formula & symmetry & system & functional & remark & result & experiment \\
\hline
hexagonal sodium antimonide & - & - & GW (G₀W₀@PBEsol) & - & theoretical minimum vertical band gap 0.994 eV & band gap = 1.1 eV (hexagonal, Na3As type, n-type) \\
rhombohedral GaAlP2 & R3m & - & r²SCAN & - & D_calc 3.234 g/cm³; mean nearest-neighbour distance 2.365 angstrom; a 3.862 angstrom; lattice parameter c 18.92 angstrom; average P-site bond length (4 nearest neighbors) 2.365 angstrom & - \\
HfVO4 & P21/c & - & PBEsol & doubtful: the average over energy may be far from the value at the Fermi level itself, and can even change the other way & electronic density of states near the Fermi level (within about 0.4 eV) 0.420 states/eV per atom & - \\
monoclinic HfTi3O8 & P2/c & P2/c atomic arrangement with 25% mixed pairs & r²SCAN & - & theoretical VBM–CBM gap 2.91 eV & - \\
tetragonal LaCoCuSi2 & I-4m2 & - & r²SCAN & - & magnetization M 0.30 μ_B/atom & - \\
rhombohedral YAlO3 (yttrium orthoaluminate) & R-3c & - & PBEsol+D3(BJ)-ATM & - & cell volume per atom 9.9 Å^3/atom & YAlO3 (P63/mmc): volume = 12.34 Å³/atom (diffraction) \\
cubic YZn & Pm-3m & same cell size and shape as LaZn & MACE-MPA-0 (machine-learned potential) & - & bulk modulus B 30 GPa & unstrained YZn (Pm-3m): bulk modulus = 62 GPa \\
Re3SSe4Te & Cm & - & PBE+D3(BJ) & - & ΔH_f -0.16 eV per atom & - \\
rhombohedral PbSnSe2 & R3m & - & HSE06@PBE & - & theoretical minimum vertical band gap 1.327 eV & - \\
SrF2 & Pnma & +2.4% shear strain between [001] and [010] & PBE & - & mean nearest-neighbour distance 2.489 angstrom; shortest F nearest-neighbour distance 2.470 angstrom; distance from F to its farthest first-shell neighbor 2.641 angstrom & - \\
monoclinic CdNiCl4 & C2/m & -2.4% [010] uniaxial strain & PBE0 & - & maximum local spin moment 1.702 Bohr magnetons & - \\
MoS2 (molybdenum disulfide) & - & atomically thin sheet, in-plane uniaxial ε = +1.6%, ⊥ shortest lattice translation & PBEsol & - & min. optical phonon freq. at Γ (imag. as negative) 282.6 cm⁻¹ & - \\